First-principles data

With rev-vdW-DF2, we obtain for TiZrCrRu (space group P4mm, tetragonal) a total magnetic moment per atom of 0.37 μB/atom.
With GGA-PBEsol, we obtain for ordered In0.5Al0.5P (space group Pmm2, orthorhombic) a K0 of 76 GPa.
With SevenNet-0 (machine-learned potential), we obtain for Mo3Ru2Ni (space group P-6m2, hexagonal) a C11 of 244.5 GPa, a C12 of 281.8 GPa, a C13 of 205.6 GPa, a C33 of 355.3 GPa and a C44 of 33.42 GPa.
Calculations on MgGeO3 ilmenite with GGA-PBEsol (remark: without LO-TO splitting) yield a top zone-centre optical mode of 685 cm^-1. When MgGeO3 (R-3) is measured, the highest zone-centre phonon is 722 cm⁻¹ (powder, Raman and infrared spectroscopy).
Calculations on ordered Cd0.2Zn0.8Se0.8Te0.2 (space group R3m, rhombohedral) with r²SCAN (remark: without LO-TO splitting) yield a top zone-centre optical mode of 233 cm^-1.
Calculations on ZnIn2GeO6 (space group R-3) (on the lattice of ZnIn2SiO6) with r²SCAN yield a ⟨dNN⟩ of 1.924 angstrom and a mean distance d_avg of the 6 nearest atoms from the Ge site of 1.868 angstrom.
Calculations on ordered Cs1.5Rb0.5AuP (space group Pm, monoclinic) (biaxially strained by -3% in the (001) plane) with r²SCAN (remark: doubtful) yield an average high-frequency dielectric constant of 6.273 and an orientationally averaged refractive index in the long-wavelength limit of 2.505.
Calculations on Cu2HgSnTe4 (space group I-42m) with r²SCAN yield a lattice parameter a of 6.259 angstrom, a cell parameter along the c axis of 12.36 angstrom, a theoretical density of 6.561 g cm⁻³ and a ⟨dNN⟩ of 2.643 angstrom. In experiments on Cu2HgSnTe4 (I-42m), a = 6.194 Å (tetragonal) and the density is 6.81 g/cm³ (tetragonal, calculated from lattice parameters, X-ray diffraction).
Calculations on Al4Ga2Sb5As (space group R3, rhombohedral) with GGA-PBEsol yield a conduction-band effective mass of 0.14 mₑ.
Calculations on Rb5AuI4 (space group I4/mmm, tetragonal) (biaxially strained by +1.5% in the (001) plane) with r²SCAN yield a cell volume per atom of 50.6 Å3/atom.
Calculations on Cd3Al2Se6 (space group R3, rhombohedral) with r²SCAN+D4 yield a conduction-band effective mass of 0.18 mₑ.
Calculations on CaMg5Bi4 (space group P-3m1, trigonal) with r²SCAN yield a theoretical density of 5.726 g cm⁻³, a ⟨dNN⟩ of 2.974 angstrom, a lattice parameter a of 4.702 angstrom, a cell parameter along the c axis of 15.11 angstrom and a mean distance d_avg of the 7 nearest atoms from the Bi site of 3.061 angstrom.
Calculations on RuAgO3 (space group Pmmm, orthorhombic) with r²SCAN yield a lattice parameter a of 3.074 angstrom, a b lattice parameter of 3.636 angstrom, a cell parameter along the c axis of 5.347 angstrom, a theoretical density of 7.140 g cm⁻³ and a ⟨dNN⟩ of 1.990 angstrom.
With HSE, we obtain for cubic ReO3 (space group Pm-3m, cubic) (at p = 6 GPa) a density of electronic states g(E) within roughly 0.2 eV on either side of the Fermi level of 0.176 states/eV per atom and a Fermi velocity averaged over the Fermi surface of 10.72 10⁵ m/s.
With r²SCAN, we obtain for Fr2AsIBr4 (space group I4mm, tetragonal) a cell volume per atom of 43.9 Å3/atom.
With LDA, we obtain for Zr2AlN (space group R3m, rhombohedral) (keeping the Zr2GaN lattice) a density of electronic states g(E) within roughly 0.2 eV on either side of the Fermi level of 0.415 states/eV per atom and a Fermi velocity averaged over the Fermi surface of 4.336 10⁵ m/s.
With r²SCAN+D4, we obtain for ICl3 (space group P-1, triclinic) (at p = 6 GPa) a cell volume per atom of 23.8 Å3/atom. As measured, ICl3 (P-1) at ambient pressure has a volume of 30.47 Å³/atom (diffraction).
Calculations on Cd2Zn3S2Te3 (space group R3m) (+2.4% biaxial strain in the (0001) plane) with PET-OMat-S+D3(BJ) (machine-learned potential) yield a cell volume per atom of 27.8 Å3/atom.
Calculations on Na2Li2CaP2 (space group R-3m, rhombohedral) ([1-100] axis strained uniaxially by -0.8%) with r²SCAN yield a static dielectric constant κ of 13.9.
With r²SCAN, we obtain for In2Se (space group P-3m1) a theoretical density of 6.179 g cm⁻³, a ⟨dNN⟩ of 2.949 angstrom, a lattice parameter a of 4.156 angstrom, a cell parameter along the c axis of 5.544 angstrom and a mean distance d_avg of the 6 nearest atoms from the Se site of 2.949 angstrom. In the lab, In2Se (phase not stated) shows a density of 6.17 g/cm³.
Calculations on Cu2CdSiSe2Te2 (space group C2, monoclinic) with HSE yield an average distance from Se to its 4 nearest neighbors of 2.476 angstrom.
Calculations on NaInI4 (space group I-4) with r²SCAN+rVV10 yield a hole effective mass (harmonic mean over directions) of 1.012 mₑ.
With r²SCAN+D3(BJ), we obtain for BiPSe2I2 (space group Pm, monoclinic) (remark: without LO-TO splitting) a top zone-centre optical mode of 332 cm^-1.
Calculations on TaTi5C4Si2 (space group P3m1, trigonal) with GGA-PBEsol yield a K0 of 208 GPa.